DFT results

Crystal & Symmetry & Case & Functional & Remark & Calculated band gap [eV] & experiment \\
\hline
As$_4$HgMg$_4$Zn & P3m1 & - & HSEsol & - & 0.6 & - \\
AgAlO$_4$Ti & I-4 & - & r2SCAN & - & 1.5 & - \\
CaZrO3 & R-3c & - & HSE06 & - & 5.6 & - \\
Se$_8$TaVZr$_2$ & P-1 & - & rVV10 & - & 0.0 & - \\
FePSe & Immm & - & HSE06 & - & 0.0 & - \\
CuMnPt$_{12}$Ta$_2$ & I4/mmm & (001) biaxial strain, ε = +1% & PBEsol+DMFT & - & 0.0 & - \\
As$_2$Ga$_5$N$_2$P & R3m & (0001) biaxial strain, ε = -1.6% & PBEsol & - & 0.0 & - \\
Cl$_6$CsHgSb & P312 & - & evGW@r2SCAN & - & 5.0 & - \\
Ag$_2$FeS$_4$Tl & I-4 & - & PBEsol & - & 0.0 & - \\
C14H4Se12 & P-1 & - & HSE06+D3(BJ) & - & 1.7 & - \\
Lu3SnC & Pm-3m & - & WC & - & 0.0 & - \\
AgCu$_2$MnSe$_4$ & Fmm2 & - & HSE06 & - & 0.0 & - \\
F$_6$InMnV & P312 & [11-20] axis strained uniaxially by -1.2% & GW (G0W0 from HSE06) & - & 5.8 & - \\
Cl$_2$CrF$_2$K & P4/mmm & - & r2SCAN & not the ground state & 1.6 & - \\
MgB2GeO6 & R-3 & +3% shear strain between [1-100] and [0001] & GW (G0W0 from r2SCAN) & - & 7.6 & - \\
Bi$_2$CdS$_4$ & R-3m & - & rSCAN & - & 1.3 & - \\
Ba$_4$CdO$_5$ & I4/m & in the unit cell of Ba$_4$SrO$_5$ & B3LYP+SOC & - & 3.6 & - \\
TlCdF3 & Pm-3m & - & r2SCAN & doubtful: two programs disagree under PBEsol & 4.3 & - \\
rock-salt rubidium fluoride & - & [110] axis strained uniaxially by -2% & PBEsol & - & 5.6 & unstrained RbF (Fm-3m): band gap = 10.3 eV \\
AsB$_6$P$_3$Sb$_2$ & P3m1 & - & r2SCANh & - & 0.9 & - \\
tetragonal SrSnO3 & I4/mcm & at 3 GPa & r2SCAN0 & - & 5.0 & SrSnO3 (Pnma) at ambient pressure: band gap = 3.9 eV (powder, 295 K, UV-Vis-NIR reflectance) \\
bcc vanadium & - & - & HSE06 & - & 0.0 & band gap = 0 eV (a metal, no gap) \\
HgLi$_2$S$_2$Se$_2$Sn & Fmm2 & - & B1WC & - & 2.0 & - \\
SiSn & P3m1 & -1.5% biaxial strain in the (0001) plane & B1WC & - & 1.1 & - \\
ZnHF & Pmn21 & on the lattice of MgHF & WC & - & 1.7 & - \\
O$_6$ScY$_3$ & R-3 & (10-10) biaxial strain, ε = +1.5% & DD-r2SCANH & - & 7.0 & - \\
Al$_5$IrNi$_3$Pt & P4mm & - & BEEF-vdW & - & 0.0 & - \\
C$_{10}$H$_{16}$O$_5$ & P1 & under 2 GPa pressure & r2SCAN+D3(BJ) & doubtful: the cell isn't fully relaxed & 6.2 & - \\
selenium disulfide (SeS$_2$) & P6$_3$/mmc & - & r2SCAN+D3(BJ) & - & 0.2 & - \\
Pb$_2$SeTe & Imma & - & GW (G0W0 from r2SCAN) & - & 0.5 & PbSe0.5Te0.5 (alloy, Fm-3m): band gap = 0.3 eV (300 K, optical gap) \\
AuTa$_4$ & I4/m & - & HISS & - & 0.0 & - \\
GeSi & I-4 & in the unit cell of SiSn & PBE0 & - & 0.3 & Si0.5Ge0.5 (alloy, amorphous): optical gap = 1.45 eV (film, hydrogenated a-Si,Ge:H, about 50 at.% Ge, glow discharge, Tauc plot) \\